Calculated properties

La₃BiO₆ in No. 148
functional: r²SCAN+D3(BJ)-ATM
computed VBM–CBM gap: 3.1 eV

AgInTe₂ in No. 122, at p = 1 GPa
functional: GLLB-SC
computed VBM–CBM gap: 0.7 eV
experiment: AgInTe2 (I-42d) at ambient pressure: band gap = 1.0 eV (approximate)

Zn₂STe in No. 115
functional: r²SCAN-L
computed VBM–CBM gap: 1.2 eV
experiment: ZnS0.5Te0.5 (alloy): band gap = 2.36 eV

Ca₂AgAuCu₂Si₄ in No. 21
functional: HISS+SOC
computed VBM–CBM gap: 0.0 eV

NaAgZnS₂ in No. 156
functional: r²SCAN0
computed VBM–CBM gap: 1.7 eV

CaAg₃Ga₂ in No. 65
functional: MS2
computed VBM–CBM gap: 0.0 eV

BeO in Pm-3n
functional: PBEsol
computed VBM–CBM gap: 5.2 eV
experiment: BeO (adamantine): band gap = 10.5 eV (300 K)

Ta₂VAlN₂ in No. 129
functional: HSE03
computed VBM–CBM gap: 0.0 eV

CdZn₄Se₅ in No. 160, under biaxial strain of -2.25% in the (0001) plane
functional: HSE06
computed VBM–CBM gap: 1.8 eV
experiment: Cd0.2Zn0.8Se (alloy, zincblende, F-43m): band gap = 2.37 eV (film, 300 K, spectroscopic ellipsometry)

CsCaP in No. 129, under biaxial strain of -1% in the (001) plane
functional: PBEsol+SOC
computed VBM–CBM gap: 1.7 eV

BaSrHf2O6 in Imm2
functional: PBEsol
computed VBM–CBM gap: 3.9 eV

Hf₂Ge in No. 140
functional: HSE12s
computed VBM–CBM gap: 0.0 eV
experiment: band gap = 0 eV (metallic, no gap)

MgTi₂Rh₃ in No. 123
functional: HISS
computed VBM–CBM gap: 0.0 eV

Mg₃ZnO₄ in No. 44, at p = 12 GPa
functional: DSH
computed VBM–CBM gap: 6.4 eV

delta-GaSe, +2% uniaxial deformation along [11̄00], cell otherwise fixed
functional: HSE06+D3(BJ)
computed VBM–CBM gap: 1.6 eV
experiment: GaSe (P63mc): band gap = 2.3 eV (film, 3 layers, 77 K, scanning tunnelling spectroscopy)

BaZnO2 in Cmcm, -1.5% biaxial strain in the (001) plane, other dimensions held
functional: GLLB-SC
computed VBM–CBM gap: 4.6 eV